Simulation summary

formula, symmetry, measured, theory, formation energy from the elements [eV per atom]
Heusler Co2TiSn, "Fm-3m, #225", "formation enthalpy = -154 kJ/mol (powder, 298 K, high-temperature direct synthesis calorimetry)", rev-vdW-DF2, -0.38
RbCu2VS4, "Ama2, #40", -, optB86b-vdW, -0.88
B2 LaAg, -, -, rVV10, -0.28
Ba6Al4(B6O13)(B6O14)(BO3)2, "P-1, #2", -, r2SCAN, -2.96
CaMg2Bi2, P-3m1, -, HSE06, -0.67
B2 ScRh, Pm-3m, "formation enthalpy = -189 kJ/mol (powder, direct synthesis calorimetry)", rev-vdW-DF2, -1.04
CeSn3, "Pm-3m, #221", "formation enthalpy = -49.08 kcal/mol, or -0.5321 eV/atom (AuCu3 type, 298 K, DTA)", rev-vdW-DF2, -0.57
Aurivillius-phase strontium bismuth niobate, "Cmc2_1, #36", -, r2SCAN, -2.50
ilmenite sodium bismuthate(V), "R-3, #148", -, optB86b-vdW, -1.28
cotunnite-type calcium hydride, -, formation enthalpy = -0.6433 eV/atom (298 K), revPBE+D3, -0.65
ZrSnS3, "Pnma, #62", -, revPBE+D3, -1.19
Bi2I4O13, P212121, -, vdW-DF2, -0.69